First-principles data

crystal	space group	case	expt.	functional	remark	result
ZrV2N	P4/nmm	on the lattice of ZrTa2N	-	DFT (r2SCAN)	doubtful	resistivity ρ at 300 K 265 uOhm cm
CaN2	I4/mmm	-	-	DFT (r2SCAN)	-	mean atomic volume 13 Å3/atom
Be2SSe	P-4m2	-	-	PET-OMat-S+D3(BJ) (machine-learned potential)	-	lowest zone-centre optic mode frequency (negative when imaginary) 182.6 cm-1
Fe3Co4Ge	P4/mmm	pressurized to 2 GPa	-	DFT-LDA	-	near-Fermi-level density of states (DOS, window half-width ≈ 0.2 eV) 0.947 states/eV per atom; spin polarisation of the electronic states near the Fermi level -59.96 %; maximum local spin moment 2.754 μ_B
Ru5Ge	P-3m1	lattice parameters set to Fe5Ge values	-	hybrid DFT (HSE06)	without LO-TO splitting	highest-frequency Γ mode without LO–TO splitting 288 cm-1
BaAuMg2Si	I4mm	-	-	PET-OMat-S (machine-learned potential)	-	mean atomic volume 25 Å3/atom
Ba2CdSb2	Cmc21	-	-	DFT (PBEsol)	-	me* 0.16 m₀
HfNbO4	I-4m2	-	-	DFT (r2SCAN)	-	lattice constant a 3.979 Å; lattice constant c 10.33 Å; crystal density 6.814 g/cm^3; mean distance to the closest neighbouring atom 2.046 Å; shortest Hf–neighbor distance in the first coordination shell 2.052 Å; distance from Hf to its farthest first-shell neighbor 2.130 Å
InAl2GaBAs5	Cm	+3% isotropic strain within the (001) plane	-	DFT (PBEsol)	-	strain energy 14.37 meV atom⁻¹; mean in-plane normal stress in the tension-positive convention 3.426 GPa
MgScNO	P4/mmm	-	-	hybrid DFT (HSE06)	-	mean atomic volume 11 Å3/atom
Al4NAs2P	P3m1	-	-	GFN1-xTB (tight binding)	without LO-TO splitting	highest-frequency Γ mode without LO–TO splitting 567 cm-1
InAl3GaPAs4	Cm	-	-	PBEsol0	-	mixing enthalpy with respect to Cm InAl4PAs4 and Cm InGa4PAs4 -0.456 meV atom⁻¹
PbCdS2	C2/m	-	-	r²SCAN+rVV10	-	frequency of the highest optical mode at Γ in the computed cell 261.6 cm-1
MgZn2Cd4O7	Imm2	-	-	r²SCAN+D4	-	me* 0.14 m₀
Hf2S2SeTe	P3m1	-	-	r²SCAN+rVV10+SOC	-	ΔHf -1.5 eV/atom
W3MoRu2	P4/mmm	lattice parameters set to Nb3MoRu2 values	-	DFT (r2SCAN)	-	c-axis resistivity–mean free path product 11.36 10⁻¹⁶ Ω m²
TaNbPd10	C2/m	-	-	DFT (PBEsol)	-	mean atomic volume 15 Å3/atom
Ca4Co	Pm-3m	-	-	DFT (r2SCAN)	-	ΔHf 0.2 eV/atom
Ga2Se2Te	I41md	uniaxially strained by +0.5% along [001]	unstrained Ga2Se2Te (I41md): volume = 28.26 Å³/atom (diffraction)	r²SCAN+SOC	-	mean atomic volume 29 Å3/atom
Ti4CN3	Pmmm	-	-	r²SCAN+SOC	-	calculated energy gap 0.0 eV
Ba2MgCdAu4Zn4	C2/m	-	-	DFT (PBEsol)	-	near-Fermi-level density of states (DOS, window half-width ≈ 0.4 eV) 0.438 states/eV per atom
CdZn3O4	P-4m2	uniaxially strained by +1% along [001]	CdZn3O4 (alloy, P63mc): band gap = 2.46 eV (film, near-band-edge luminescence)	DFT (PBEsol)	-	calculated energy gap 0.2 eV
RhCuGa2	I-4m2	-	-	hybrid DFT (HSE06)	-	ΔHf -0.5 eV/atom
Hf3C2F	P-3m1	-	-	SevenNet-0 (machine-learned potential)	-	mean atomic volume 12 Å3/atom
Ca4Po3Te	Pm-3m	-	-	DFT (r2SCAN)	-	εs 12
Ge2S3Te	Pm	-	-	optB88-vdW	-	ΔHf -0.2 eV/atom
Cs2KZrOH5	I4mm	uniaxially strained by -1% along [100]	-	MACE-MPA-0 (machine-learned potential)	-	strain energy 0.190 meV atom⁻¹; uniaxial tensile stress (negative in compression) -0.288 GPa
MgTiPdIn	P4mm	-	-	DFT (r2SCAN)	-	crystal density 6.697 g/cm^3; mean distance to the closest neighbouring atom 2.781 Å; lattice constant a 3.116 Å; lattice constant c 7.493 Å; avg. NN distance at the Pd site (12 neighbors) 2.858 Å
NiGe	P4/nmm	-3% isotropic strain within the (110) plane	unstrained NiGe (Pnma): volume = 13.40 Å³/atom (diffraction)	HISS	-	mean atomic volume 12 Å3/atom
Ti3S4Se2	P3m1	-	-	rev-vdW-DF2	-	near-Fermi-level density of states (DOS, window half-width ≈ 0.2 eV) 0.234 states/eV per atom
AgAlTe2	P3m1	-	-	r²SCAN+D3(BJ)	doubtful: the gap is so narrow that the bands may be inverted	me* 0.21 m₀
Cu2ZnSnS4	I-4	-2.4% biaxial strain in the (001) plane	unstrained Cu2ZnSnS4 (I-4): thermal conductivity = 5.1 W/(m K) (single crystal, 295 K, 3-omega method)	DFT (r2SCAN)	-	lowest zone-centre optic mode frequency (negative when imaginary) 77.73 cm-1; average κL at 300 K 11.10 W m-1 K-1; basal-plane (⊥ c) lattice thermal conductivity at T = 300 K 10.71 W m-1 K-1; c-axis lattice thermal conductivity at 300 K 11.87 W m-1 K-1; Tr(κL)/3 at 300 K with zero isotopic mass variance 11.27 W m-1 K-1